DFT results

According to DFT-PBEsol, cubic LuF3 (lutetium trifluoride) in Pm-3m (uniaxial strain ∥ [001]: +1.2%) has a static permittivity of 6.4. Experimentally, unstrained LuF3 (Pnma) has a static permittivity of 16.11 (along c, 295 K, polarized infrared reflectance).

At the hybrid DFT (HSE06) level, rhombohedral CdAl2O4 (cadmium aluminum oxide) in R3m (remark: doubtful: the cell is unstable against strain in DFT) shows an elastic constant C11 of 297.2 GPa, an elastic constant C12 of 139.5 GPa, an elastic constant C13 of 119.1 GPa, an elastic constant C33 of 345.7 GPa and an elastic constant C44 of -29.25 GPa.

At the PET-OMat-S (machine-learned potential) level, tetragonal Pd8Al in I4/mmm (remark: without LO-TO splitting) shows a top optical phonon of 217 cm-1.

At the DFT-PBEsol level, monoclinic Tl2PbBr4 in C2/m (uniaxial strain ∥ [100]: -1.2%) shows a volume of 34.6 Å³/atom.

According to DFT-PBEsol, rhombohedral RuPt2AgCu4 in R-3m has a volume of 13.2 Å³/atom.

According to rev-vdW-DF2, monoclinic W2VS3Se3 in Cm ((100) biaxial strain, ε = -3%) has a density of states within about 0.2 eV of the Fermi level of 0.420 states/eV per atom, an energy relative to the unstrained cell of 16.13 meV/atom and a mean in-plane stress, positive in tension of -4.651 GPa.

At the DFT (r2SCAN) level, tetragonal TiNi2Pt in P4/mmm ((001) biaxial strain, ε = -3%) shows a strain normal to the (001) plane of 2.951 %.

At the B3LYP level, Mg2Pb2ZnSe5 in Imm2 shows a theoretical band gap of 2.27 eV.